NaSmP4O12 (P21/c): theory against experiment

Volume. Calculations give 12.89 Å³/atom with r2SCAN meta-GGA. Measurements give 12.88 Å³/atom (293 K, diffraction).